rev-vdW-DF2 run on 2H-lead diiodide, under biaxial strain of +3% in the (0001) plane finished: strain normal to the (0001) plane = -3.007 %
PET-OMat-S (machine-learned potential) run on B4 Ge1 (R-3m) finished: shear modulus (Hill average) = 106.4 GPa, Young's modulus (Hill average) = 252.5 GPa, elastic constant C11 = 310.6 GPa, elastic constant C12 = 100.4 GPa, elastic constant C13 = 22.17 GPa, elastic constant C33 = 306.4 GPa
PBE+D3(BJ) run on Hf2 Mo1 S5 Se3 W1 (Pm) finished: density of states within about 0.4 eV of the Fermi level = 0.539 states/eV per atom
DFT (PBEsol) run on Al1 In1 N2 (Cm) finished: volume = 12.8 Å³ per atom
DFT (PBE) run on Ge2 Sn1 Te3 (P3m1) finished: lowest optical phonon at the zone centre (negative if imaginary) = 47.14 cm⁻¹
DFT (PBE) run on Os2 Re1 Si2 Y1 (Cmmm), 4.5 GPa finished: lattice constant a = 5.529 Å, lattice constant b = 9.188 Å, lattice constant c = 3.823 Å, density = 12.17 g/cm³, mean distance to the nearest neighbour = 2.557 Å, shortest distance from Os to its first shell of neighbours = 2.463 Å
PET-OMAD-S (machine-learned potential) run on In3GaN4 (Pm-3m) finished: volume = 11.9 Å³ per atom
DFT (PBEsol) run on MnTe (Cmcm) finished: volume = 20.7 Å³ per atom; vs experiment: MnTe (P63/mmc): volume = 25.20 Å³/atom (diffraction)
PBE+U run on Cd2 Mn1 O3 (Immm) finished: computed gap between filled and empty bands at the mesh's k-points, which can be wider than the band gap (0 if under 0.1 eV) = 0.00 eV
MACE-MPA-0+D3(BJ) (machine-learned potential) run on Ga1 K1 O4 Si1 (P6_3) finished: volume = 15.1 Å³ per atom
DFT (PBE) run on La4 Sb3 (I-43d) finished: lattice constant a = 9.711 Å, density = 6.679 g/cm³, mean distance to the nearest neighbour = 3.232 Å, shortest distance from Sb to its first shell of neighbours = 3.232 Å, longest distance from Sb to its first shell of neighbours = 3.498 Å; vs experiment: a = 9.649 Å (powder X-ray diffraction)
DFT (LDA) run on Bi1 In1 Sb2 Te6 (R3m), 2 GPa finished: volume = 30.0 Å³ per atom
HSE06@PBE run on Al4AsPSb2 (Pm) finished: computed band gap = 1.32 eV
DFT (PBE) run on S7 Se1 Sn4 (R3m) (remark: doubtful) finished: hole mass (harmonic mean over directions) = 0.999 m_e
DFT (PBEsol) run on Al2 Hf1 O6 Sr1 (P4/mmm) finished: hole mass (harmonic mean over directions) = 1.855 m_e
DFT (PBE) run on Co1 Fe1 Mn1 (I4mm), strained +2.25% in shear between [100] and [001] (remark: doubtful) finished: magnetic moment = 0.46 μB per atom
GLLB-SC run on Ga1 In1 S1 Se1 (P3m1), under biaxial strain of -1.5% in the (0001) plane finished: electron effective mass = 0.16 electron masses
DFT (PBEsol) run on Mg4 Sb4 Sr1 Yb1 (P2/m) finished: lattice constant b = 4.676 Å, lattice constant c = 8.054 Å, density = 4.949 g/cm³, mean distance to the nearest neighbour = 2.918 Å, β of the conventional cell = 90.10 °
hybrid DFT (HSE06) run on Bi1 O6 Sc1 Sr2 (P4/mmm) (remark: doubtful: the step to a band edge, which was taken from another method's bands, may not hold here) finished: computed band gap = 0.87 eV
DFT (r2SCAN) run on stannic sulfide (I-42d), under biaxial strain of -4.5% in the (100) plane finished: computed band gap = 1.91 eV; vs experiment: unstrained SnS2 (hexagonal, P-3m1): band gap = 2.22 eV (300 K)
PBE+D3(BJ) run on Mo4SeTe7 (Pm), +1% uniaxial strain along [100] finished: volume = 23.7 Å³ per atom
DFT (PBEsol) run on C40 tungsten silicide finished: elastic constant C44 = 144.4 GPa, Poisson's ratio (Hill average) = 0.227, longitudinal speed of sound in a polycrystal = 6.684 km/s, transverse speed of sound in a polycrystal = 3.973 km/s, elastic Debye temperature = 552.0 K; vs experiment: WSi2 (I4/mmm): Poisson's ratio = 0.15 (single crystal, ultrasonic pulse echo at room temperature), Debye temperature = 715 K
DFT (PBEsol) run on Al1 Ga1 N2 (Cm) finished: electron effective mass = 0.24 electron masses
DFT (PBEsol) run on F4 K1 Mg1 Na1 (I4mm), under biaxial strain of -3.6% in the (001) plane finished: lattice constant a = 3.781 Å, lattice constant c = 12.80 Å, density = 2.946 g/cm³, mean distance to the nearest neighbour = 2.095 Å, shortest distance from K to its first shell of neighbours = 2.459 Å, strain normal to the (001) plane = 2.363 %